Computed values

Crystal & Symmetry & System & Theory & Remark & Result & experiment \\
\hline
ZnMoN$_2$ & P6$_3$/mmc, hexagonal & - & r2SCAN & - & density 8.05 g/cm³; cohesive energy 4.59 eV/atom & - \\
Rb$_4$BiAs$_3$ & C222$_1$, orthorhombic & - & r²SCAN+rVV10 & - & volume 36.6 Å³ per atom & - \\
Tb$_2$NiN$_2$ & I4/mmm, tetragonal & - & r2SCAN & - & density 9.33 g/cm³; energy above competing phases 66 meV/atom; states at Fermi level 0.14 per eV per atom & - \\
FeO & Amm2 & - & r²SCAN+U & - & volume 17.6 Å³ per atom & FeO (R-3m): volume 10.04 Å³/atom (12 K, diffraction) \\
LuF$_3$ & R$\bar{3}$, rhombohedral & - & PBE & - & volume 21.1 Å³ per atom & - \\
FeSnSe$_2$ & P$\bar{3}$m1, trigonal & - & PBE & - & volume 27.7 Å³ per atom & - \\
CaAgI$_3$ & C2/m, monoclinic & - & HSE06 & - & theoretical band gap 3.87 eV & - \\
GdCu & Pm-3m & - & r2SCAN & - & theoretical band gap 0.00 eV & - \\
Li2CaMgN2 & I-42d & - & HSE06 & - & theoretical least direct gap 3.43 eV & - \\
BiO$_2$ & P4$_2$/mnm, tetragonal & - & r2SCAN & - & magnetic moment 0.00 μB per atom & - \\
ClO2F & P-1 & - & r²SCAN+rVV10 & - & magnetic moment 0.00 μB per atom & - \\
La$_2$CdO$_2$Se$_2$ & P4$_2$/nmc, tetragonal & - & r²SCAN+rVV10 & - & volume 21.9 Å³ per atom & - \\
K2Mn3F12 & C2/m & - & r²SCAN+U & - & density 2.74 g/cm³; energy above competing phases 36 meV/atom & - \\
3R-AgFeO$_2$ & - & - & PBE & - & formation energy -0.80 eV per atom & - \\
LiCrCl$_4$ & P2/c, monoclinic & - & PBE & - & magnetic moment 0.00 μB per atom & - \\
Sc$_2$ZrSe$_4$S & C2/m, monoclinic & - & HSE06 & - & theoretical band gap 1.02 eV & - \\
Mn$_4$Ni$_7$Cu$_2$Ge$_3$ & Cm, monoclinic & - & r2SCAN & - & formation energy -0.23 eV per atom & - \\
Li$_2$CdZnSb$_2$ & I$\bar{4}$2d, tetragonal & - & r²SCAN+rVV10 & - & theoretical band gap 1.01 eV & - \\
ZnGaAsTe & Pmm2 & - & r²SCAN+rVV10 & - & formation energy -0.45 eV per atom & - \\
LuAcS$_3$ & Pnma, orthorhombic & - & r²SCAN with spin-orbit coupling & - & spin splitting at the valence edge in r2SCAN 0.000 meV; Rashba coefficient of the valence edge in r2SCAN 0.00 eV Å; spin splitting at the conduction edge in r2SCAN 0.000 meV; Rashba coefficient of the conduction edge in r2SCAN 0.00 eV Å; valley splitting of the valence edge in r2SCAN 0.000 meV & - \\
Ra$_2$YTaO$_6$ & Fm$\bar{3}$m, cubic & - & r2SCAN & - & magnetic moment 0.00 μB per atom & - \\
SnS & P4/nmm, tetragonal & - & PBE & - & volume 27.4 Å³ per atom & SnS (Pnma): volume 24.19 Å³/atom (diffraction) \\
L12 TiCo$_3$ & Pm$\bar{3}$m, cubic & - & PBEsol+DMFT at 600 K with a fixed double counting, paramagnetic & - & paramagnet's gap by DMFT 0.0 eV; mass enhancement by DMFT 1.6; electronic heat capacity coefficient γ by DMFT, per formula unit 23.1 mJ/(mol K²); largest instantaneous local moment along one axis by DMFT 1.48 μB; paramagnet's largest lasting local moment along one axis by DMFT 0.3 μB & - \\
Ca$_{16}$Pd$_3$SnO$_{24}$ & R$\bar{3}$, rhombohedral & - & r2SCAN & - & formation energy -2.61 eV per atom & - \\
Cs$_7$Ag$_2$Cl$_{10}$ & I$\bar{4}$m2, tetragonal & - & r²SCAN+rVV10 & the magnetic order is undecided & largest atomic moment 0.14 μB; magnetisation 0.01 T; size of the spin polarisation at Fermi level 28 %; lead of parallel spins over the best other order 0.0 meV per magnetic atom & - \\
K$_2$MnP & P4/nmm, tetragonal & - & r2SCAN & - & formation energy -0.48 eV per atom & - \\
CaPtTe & F$\bar{4}$3m, cubic & - & PBE & - & formation energy -0.97 eV per atom & - \\
Hg$_3$ZnTe$_2$Cl$_4$ & P6$_3$mc, hexagonal & - & r²SCAN+rVV10 & - & volume 31.9 Å³ per atom & - \\
Li$_2$EuSiO$_4$ & P3$_1$21, trigonal & - & r2SCAN & - & largest atomic moment 6.77 μB; magnetisation 0.91 T; lead of parallel spins over the best other order 1 meV per magnetic atom & - \\
Mn$_3$HF$_5$ & Pmn2$_1$, orthorhombic & start: HSE06 & G0W0@HSE06 & - & band gap by G0W0 from HSE06 7.29 eV; least direct gap within one spin by G0W0 from HSE06 7.59 eV; splitting of the conduction edge between the spins by G0W0 from HSE06 0.00 eV; splitting of the valence edge between the spins by G0W0 from HSE06 0.00 eV & - \\
Fe$_5$Zn$_2$P & I4/mcm, tetragonal & - & r2SCAN & - & volume 12.4 Å³ per atom & - \\
Gd3ScS6 & Pmn21 & - & PBE & - & magnetic moment 0.70 μB per atom & - \\